Simulation summary

Hf2TiS3Se3 (Cm, No. 8), nanosheet, thickness of 2 layers by rev-vdW-DF2 → EA 5.60 eV
GeSi2(11-20) surface (P-3m1, No. 164), 7.8 Å layer with hydrogen surface passivation by HSE06@PBE → ionization potential (IP) 5.03 eV
WMoSe4 (Pmma), sheet, 1 layer by rVV10 → average distance from each atom to its closest neighbor 2.574 Å, vertical distance between the top and bottom atoms 3.393 Å, length of lattice vector a 3.358 Å, unit cell dimension b 5.817 Å
body-centered cubic Au by rSCAN → density of electronic states g(E) within roughly 0.2 eV on either side of the Fermi level 0.264 states/eV per atom, mean Fermi speed 14.97 10⁵ m/s
ordered HgIn1.5Ga0.5Se4 (C2, No. 5) by mBJ → m_h* (harmonic average over directions) 0.405 m_e
β-Ge3N4 (P63/m, No. 176), C_N defect (site 2 of 2), 12.5% C-doped by DFT-r2SCAN (remark: doubtful) → net spin magnetic moment per cell 0.111 μB, maximum site-projected spin moment 0.058 μB
calcite-type ScBO3 by DFT-PBE → length of lattice vector a 4.793 Å, lattice constant c 15.47 Å, density 3.360 g/cc, average distance from each atom to its closest neighbor 1.538 Å, average distance from O to the nearest atom 1.387 Å; vs experiment: a = 4.748, c = 15.262 Å (diffraction), density = 3.45 g/cm³ (calcite type)
SbI3Cl3F5 (P1) by PBE+D3(BJ) → formation energy per atom -1.26 eV per atom
Li2Sr2CTe(100) surface (Pmn21, No. 31), 6.2-Å-thick slab by DFT-PBEsol → ionization potential (IP) 2.96 eV
C15 HfFe2 (Fd-3m), neutral Hf-on-Fe antisite, 24-atom cell, Hf-rich by DFT-PBE → formation energy E_f 0.85 eV
CaCuP (P63/mmc), Ge substituting for P, 1 in 8 by DFT-r2SCAN → length of lattice vector a 4.018 Å, lattice constant c 8.008 Å, mean dopant-site bond length (CN = 3) 2.373 Å, atomic volume change ΔΩ/Ω_0 1.529 %
NbWMo2S8 (Pmm2) by GFN1-xTB (tight binding) → bulk elastic modulus 55 GPa
Ge3Si3N8 (P-6), O substituting for N (next to 3 Si), 1 in 16 by DFT-PBEsol (remark: doubtful) → net spin magnetic moment per cell 0.500 μB, maximum site-projected spin moment 0.017 μB
3C-GaP(110) surface, 9.7-Å-thick slab by PBE+D3 → calculated bandgap energy 1.04 eV; vs experiment: bulk GaP (zincblende, F-43m): band gap = 2.25 eV (indirect)
AuCuSn8 intermetallic (C222, No. 21), (010) surface, 17.6-Å-thick slab by DFT-PBE → average distance from each atom to its closest neighbor 2.797 Å, vertical distance between the film's topmost and bottommost nuclei 14.52 Å, shortest interatomic contact 2.726 Å
Ga3PAsSb(11-20) surface (P3m1, No. 156), 8.1-Å-thick slab by DFT-PBE → calculated bandgap energy 0.88 eV
PdPtNi2Ge2Si2 (Pm, No. 6) by PET-OMat-S (machine-learned potential) → polycrystalline shear modulus in the Voigt-Reuss-Hill approximation 50.72 GPa, VRH Young's modulus 136.0 GPa, Γ-point frequency of the computational cell's topmost phonon branch 337.8 1/cm, enthalpy of mixing ΔH_mix from the Pmn21 end members PdNiGeSi and PtNiGeSi 0.482 meV per atom
Ga4PN3 (P-43m, No. 215), C_N defect, site fraction 1/12 by DFT (LDA) → energy of substitution 3.09 eV
HfSn2GeO8 (Cmm2, No. 35), V_O^0 defect (site 3 of 4), pure-element reservoirs, 24-atom supercell by SevenNet-0 (machine-learned potential) → formation energy E_f 3.91 eV
Zr4AlPb intermetallic (P-6m2, No. 187) by EAM (force field) → average volume per atom 25.0 Å^3/atom
Zr5C2N3 (C2/m), (100) surface, 10.9 Å film by DFT-r2SCAN → work function Φ 2.38 eV
Hf2ZrAl (Pmm2), Sc substituting for Hf (next to 4 Al, 6 Hf and 2 Zr), 1 in 16 by PW91 → density of electronic states g(E) within roughly 0.4 eV on either side of the Fermi level 0.968 states/eV per atom
tin platinum sulfide (SnPtS4) (Imma, No. 74), (110) surface, 10.2-Å-thick slab by DFT (LDA) → calculated min. direct gap 0.582 eV
sodium indium cobalt oxide (Na3In2CoO6) (C2/m, No. 12) by DFT-PBEsol → average distance from Co to its 6 nearest neighbors 1.969 Å, average distance from In to its 6 nearest neighbors 2.195 Å
tantalum tungsten nitride (TaW7N8) (Pm, No. 6) by DFT-PBEsol → density of electronic states g(E) within roughly 0.4 eV on either side of the Fermi level 0.467 states/eV per atom
gallium scandium indium oxide (Ga2ScInO6) (R3, No. 146), V_Sc^0 defect, supercell size: 40 atoms by DFT-r2SCAN → net spin magnetic moment per cell 3 μB, maximum site-projected spin moment 0.503 μB
ordered ZnS0.25Se0.25Te0.5 (P-42m, No. 111), S_i^0 defect, pure-element reservoirs, 32-atom supercell by MACE-MPA-0 (machine-learned potential) → formation energy E_f 0.94 eV
Li3Ag2 intermetallic (P4/mmm, No. 123), (110) surface, 8.9-Å-thick slab by DFT-PBEsol → average distance from each atom to its closest neighbor 2.717 Å, vertical distance between the film's topmost and bottommost nuclei 7.662 Å, shortest interatomic contact 2.637 Å
Cu2Sb-type Fe2As, V_As^0 defect, 24-atom supercell, As-rich conditions by MACE-MPA-0 (machine-learned potential) → formation energy E_f 1.74 eV
Al3N2As, film with its surfaces parallel to the (100) planes, ~10 Å thick, indexed on the ordered crystal's axes, outermost As replaced by Sb by DFT-PBE → average distance from each atom to its closest neighbor 1.979 Å, vertical distance between the top and bottom atoms 10.41 Å, nearest-neighbor distance between a substituted site and the rest of the film 2.631 Å
BiSbTe3 (P2/m, No. 10) by PBE+D3(BJ) → length of lattice vector a 7.496 Å, unit cell dimension b 4.317 Å, lattice constant c 10.34 Å, density 7.302 g/cc, average distance from each atom to its closest neighbor 3.047 Å, β angle of the conventional unit cell 104.0 degrees
SiC(11-20) surface (P3m1, No. 156), 9.3-Å-thick slab by DFT-PBE → average distance from each atom to its closest neighbor 1.743 Å, vertical distance between the film's topmost and bottommost nuclei 7.883 Å, shortest interatomic contact 1.363 Å